Computed values

With DD-r2SCANH, we obtain for monoclinic LiVO3 (C2/c, No. 15) a calculated E_gap of 5.84 eV. As measured, LiVO3 (C2/c) has a band gap of 3.1 eV (powder, 295 K, diffuse reflectance).

Calculations on CuZn2GaS4 (I-42m) with HSE yield a calculated E_gap of 2.62 eV.

With r2SCAN+U, we obtain for Ta2V4O9 (P3c1, No. 158) a calculated E_gap of 1.14 eV.

Calculations on Be8BC3 (Pm-3m, No. 221) with r²SCAN yield a calculated E_gap of 0.00 eV.

Calculations on Ca2OBr2 (Pnma, No. 62) with G0W0 with spin-orbit coupling yield a calculated E_gap of 6.19 eV.

With r2SCAN+rVV10, we obtain for K6LiCu3Si2As6 (R32, No. 155) a calculated E_gap of 0.19 eV.

Calculations on Tm2BeB3C2 (Pmc2_1, No. 26) with r²SCAN (remark: 4f levels left out) yield a calculated E_gap of 0.00 eV.

Calculations on GeSbSe3 (R-3, No. 148) with HSE06+D3 yield a calculated E_gap of 0.39 eV.

Calculations on Sc3TiN3 (Cm) with r²SCAN yield a calculated E_gap of 0.00 eV.

With HSE, we obtain for Ca2Y2Sc2ZrTiO12 (Pc) a calculated E_gap of 5.03 eV.

Calculations on Ta4Nb2C5 (C2/m, No. 12) with r²SCAN yield a calculated E_gap of 0.00 eV.

With HSE06+D3, we obtain for Sr2CaH6 (P-3m1) a calculated E_gap of 1.42 eV.

With r2SCAN+rVV10, we obtain for IrSiS (P2_1/c, No. 14) a calculated E_gap of 0.13 eV.

Calculations on ZrTaNb4Sn2 (P-4m2, No. 115) with r²SCAN yield a calculated E_gap of 0.00 eV.

Calculations on Nd2SbO (P4/nmm) with r²SCAN (remark: 4f levels left out) yield a calculated E_gap of 0.00 eV.

With HSE06+D3, we obtain for AlSiS3 (Cmc2_1, No. 36) a calculated E_gap of 3.39 eV.

With r²SCAN, we obtain for CaHf6TiCo6PtSb7As (R3m, No. 160) a calculated E_gap of 0.25 eV.

With HSE, we obtain for MgGe3Te4 (Cm, No. 8) a calculated E_gap of 0.52 eV.

Calculations on AuSbS2 (P21/c) with HSE yield a calculated E_gap of 1.62 eV.

Calculations on BeAlSnP3 (Imm2) with DD-r2SCANH with spin-orbit coupling yield a calculated E_gap of 2.00 eV.

With GGA-PBEsol, we obtain for Ca3LaIr (P4/mmm, No. 123) a calculated E_gap of 0.00 eV.

With HSE, we obtain for AsP7 (P1, No. 1) a calculated E_gap of 1.37 eV.

Calculations on cooperite (PtS) with HSE yield a calculated E_gap of 1.71 eV. In the lab, it shows a band gap of 0.64 eV (thermal gap).

With DD-RSH-CAM with spin-orbit coupling, we obtain for AlSb a calculated E_gap of 1.59 eV. Experiment gives it a band gap of 1.62 eV (zincblende).